We ran PET-OMat-S (machine-learned potential) on MgHgS2 in R3m and found that its elastic tensor component C<sub>44</sub> is 15.16 GPa.

When MgZnSSe in P3m1 is calculated with PET-OMAD-S (machine-learned potential), the elastic tensor component C<sub>44</sub> is 17.21 GPa.

We ran MACE-MPA-0+D3(BJ) (machine-learned potential) on BiSbSTe<sub>2</sub> in R3m and found that its elastic tensor component C<sub>44</sub> is 26.80 GPa and its Poisson's ratio (Hill) is 0.316.

We ran PBE on ordered In<sub>0.8</sub>Al<sub>0.2</sub>As in R3m (remark: doubtful) and found that its elastic tensor component C<sub>44</sub> is 23.84 GPa, its Poisson's ratio (Hill) is 0.283, its Vickers hardness (empirical model) is 3.926 GPa, its longitudinal sound speed in the polycrystalline material is 4.130 km/s, its transverse acoustic velocity v<sub>T</sub> in polycrystalline form is 2.271 km/s and its θ<sub>D</sub> from elastic constants is 247.2 K.

When NbMoN2 in P-6m2 is calculated with SevenNet-l3i5 (machine-learned potential), the elastic tensor component C<sub>44</sub> is 93.93 GPa, the Poisson's ratio (Hill) is 0.380, the longitudinal sound speed in the polycrystalline material is 7.129 km/s, the transverse acoustic velocity v<sub>T</sub> in polycrystalline form is 3.142 km/s and the θ<sub>D</sub> from elastic constants is 481.2 K.

We ran PBE on ordered In<sub>0.4</sub>Ga<sub>0.2</sub>Al<sub>0.4</sub>As in R3m and found that its elastic tensor component C<sub>44</sub> is 28.13 GPa.

When LaYO<sub>2</sub>H<sub>2</sub> in P4/nmm is calculated with MACE-MPA-0 (machine-learned potential), the elastic tensor component C<sub>44</sub> is 55.36 GPa, the maximum zone-centre phonon frequency ω<sub>max</sub> of the modelled cell is 1098 1/cm, the LaOH–YOH mixing energy (P4/nmm endmembers as reference) is 25.52 meV/atom, the Poisson's ratio (Hill) is 0.272, the longitudinal sound speed in the polycrystalline material is 5.997 km/s and the transverse acoustic velocity v<sub>T</sub> in polycrystalline form is 3.358 km/s.

When ordered Ga<sub>0.5</sub>Al<sub>0.5</sub>Sb in P-4m2 is calculated with PET-OMat-S (machine-learned potential), the elastic tensor component C<sub>44</sub> is 37.54 GPa, the Poisson's ratio (Hill) is 0.245, the longitudinal sound speed in the polycrystalline material is 4.321 km/s, the transverse acoustic velocity v<sub>T</sub> in polycrystalline form is 2.511 km/s and the θ<sub>D</sub> from elastic constants is 266.6 K.

We ran SevenNet-l3i5 (machine-learned potential) on ScZr4AlN2 in P-6m2 and found that its elastic tensor component C<sub>44</sub> is 49.47 GPa and its maximum zone-centre phonon frequency ω<sub>max</sub> of the modelled cell is 440.6 1/cm.

When Ni<sub>4</sub>AuCuSn<sub>2</sub> in R-3m is calculated with MACE-MPA-0 (machine-learned potential), the elastic tensor component C<sub>44</sub> is 27.67 GPa and the Poisson's ratio (Hill) is 0.418.

We ran MACE-MPA-0 (machine-learned potential) on ThAl<sub>3</sub> in P6<sub>3</sub>/mmc and found that its elastic tensor component C<sub>44</sub> is 61.92 GPa, its Poisson's ratio (Hill) is 0.312, its longitudinal sound speed in the polycrystalline material is 5.004 km/s, its transverse acoustic velocity v<sub>T</sub> in polycrystalline form is 2.618 km/s and its θ<sub>D</sub> from elastic constants is 315.9 K.

We ran SevenNet-0 (machine-learned potential) on Rb2Bi2Al2O7 in P-3m1 and found that its elastic tensor component C<sub>44</sub> is 5.22 GPa, its maximum zone-centre phonon frequency ω<sub>max</sub> of the modelled cell is 869.5 1/cm and its Poisson's ratio (Hill) is 0.336.

We ran PET-OMAD-S (machine-learned potential) on ZrNbCN in P3m1 and found that its elastic tensor component C<sub>44</sub> is 121.7 GPa, its Poisson's ratio (Hill) is 0.259, its longitudinal sound speed in the polycrystalline material is 7.607 km/s, its transverse acoustic velocity v<sub>T</sub> in polycrystalline form is 4.340 km/s and its θ<sub>D</sub> from elastic constants is 638.5 K.

When CdZn<sub>5</sub>S<sub>3</sub>O<sub>3</sub> in P3m1 is calculated with SevenNet-0 (machine-learned potential), the elastic tensor component C<sub>44</sub> is 17.89 GPa, the maximum zone-centre phonon frequency ω<sub>max</sub> of the modelled cell is 469.4 1/cm, the CdZn<sub>5</sub>O<sub>6</sub>–CdZn<sub>5</sub>S<sub>6</sub> mixing energy (P3m1 endmembers as reference) is 94.39 meV/atom, the Poisson's ratio (Hill) is 0.359, the longitudinal sound speed in the polycrystalline material is 4.696 km/s and the transverse acoustic velocity v<sub>T</sub> in polycrystalline form is 2.201 km/s.

When ordered Sn<sub>0.25</sub>Si<sub>1.25</sub>Ge<sub>0.5</sub>C in P3m1 is calculated with PET-OMAD-S (machine-learned potential), the elastic tensor component C<sub>44</sub> is 59.74 GPa.

We ran PET-MAD-S 1.6+D3(BJ) (machine-learned potential) on BiSbSeTe<sub>2</sub> in R3m and found that its elastic tensor component C<sub>44</sub> is 21.88 GPa and its Poisson's ratio (Hill) is 0.250.

When TlGaTe<sub>2</sub> in I4/mcm is calculated with PBEsol, the elastic tensor component C<sub>44</sub> is 18.60 GPa, the Poisson's ratio (Hill) is 0.261, the longitudinal sound speed in the polycrystalline material is 2.618 km/s, the transverse acoustic velocity v<sub>T</sub> in polycrystalline form is 1.490 km/s and the θ<sub>D</sub> from elastic constants is 159.6 K. As measured, it has a Debye temperature of 155 K (TlSe type).

When MgCu<sub>3</sub> in R-3m is calculated with PET-OMAD-S (machine-learned potential), the elastic tensor component C<sub>44</sub> is 39.76 GPa, the Poisson's ratio (Hill) is 0.362, the longitudinal sound speed in the polycrystalline material is 4.577 km/s, the transverse acoustic velocity v<sub>T</sub> in polycrystalline form is 2.127 km/s and the θ<sub>D</sub> from elastic constants is 302.1 K.

We ran PBEsol on GaAlNP in P3m1 (remark: doubtful) and found that its elastic tensor component C<sub>44</sub> is 52.66 GPa, its Poisson's ratio (Hill) is 0.315, its Vickers hardness (empirical model) is 7.565 GPa, its longitudinal sound speed in the polycrystalline material is 6.880 km/s, its transverse acoustic velocity v<sub>T</sub> in polycrystalline form is 3.578 km/s and its θ<sub>D</sub> from elastic constants is 483.1 K.

We ran GFN1-xTB (tight binding) on Sn<sub>3</sub>Si<sub>4</sub>Ge<sub>7</sub> in R3m and found that its elastic tensor component C<sub>44</sub> is 24.58 GPa, its Poisson's ratio (Hill) is 0.314 and its Vickers hardness (empirical model) is 4.310 GPa.

When ordered Sr<sub>0.5</sub>Ca<sub>0.5</sub>F<sub>2</sub> in P4/mmm is calculated with PBE+D3(BJ), the elastic tensor component C<sub>44</sub> is 26.36 GPa.

When matlockite-type BaFCl in P4/nmm is calculated with PET-MAD-S 1.6 (machine-learned potential), the elastic tensor component C<sub>44</sub> is 19.73 GPa, the Poisson's ratio (Hill) is 0.308, the longitudinal sound speed in the polycrystalline material is 3.969 km/s, the transverse acoustic velocity v<sub>T</sub> in polycrystalline form is 2.092 km/s and the θ<sub>D</sub> from elastic constants is 243.3 K. When it is measured, the C44 is 20.4 GPa (sound velocities).

When Cd<sub>4</sub>Hg<sub>2</sub>S<sub>3</sub>Se<sub>3</sub> in P3m1 is calculated with PET-OMat-S (machine-learned potential), the elastic tensor component C<sub>44</sub> is 13.31 GPa and the Poisson's ratio (Hill) is 0.350.

When ordered Hg<sub>0.2</sub>Zn<sub>0.8</sub>Se<sub>0.6</sub>Te<sub>0.4</sub> in R3m is calculated with PET-OMAD-S (machine-learned potential), the elastic tensor component C<sub>44</sub> is 19.53 GPa.